formula & symmetry & theory & remark & ω_max(Γ) [cm-1] & expt. \\
\hline
CClN & Imm2 & rVV10 & without LO-TO splitting & 2177 & CClN (Pmmn): highest zone-centre phonon 2210 cm⁻¹ (polycrystal, 78 K, Raman) \\